calcium hydride (CaH2) (space group Fm-3m, No. 225), at a pressure of 1.5 GPa by PBE (remark: doubtful: the gap is so narrow that the bands may be crossed or inverted) => calculated direct gap Eg,dir 2.902 eV
LiGaSiO4 (space group C2/m, No. 12) by PBE0@PBE => calculated direct gap Eg,dir 6.160 eV
Pb2AsTaS6 (space group C2/m, No. 12) by PBE (remark: doubtful) => electron effective mass m* 0.14 m_e
HfV4S5Se5 (space group P3m1, No. 156), at a pressure of 4 GPa by rSCAN => net spin moment 0.27 μ_B/atom
2H-silicon carbide, biaxially strained by +2% in the (11-20) plane, cell otherwise fixed by PBEsol (remark: without LO-TO splitting) => top zone-centre optical mode 782 cm-1; vs lab value: unstrained SiC (3C (zinc blende), F-43m): highest zone-centre phonon = 797.5 cm⁻¹ (292 K, FTIR reflectance)
Pd4AuCuSn2 (space group Amm2, No. 38) by PET-OMat-S (machine-learned potential) => ΔHf -0.36 eV/atom
MgZn3O4 (space group Cm, No. 8) by PBE => electron effective mass m* 0.20 m_e
TiSi (space group Cmmm), +3% biaxial strain in the (001) plane by LDA (remark: without LO-TO splitting) => top zone-centre optical mode 363 cm-1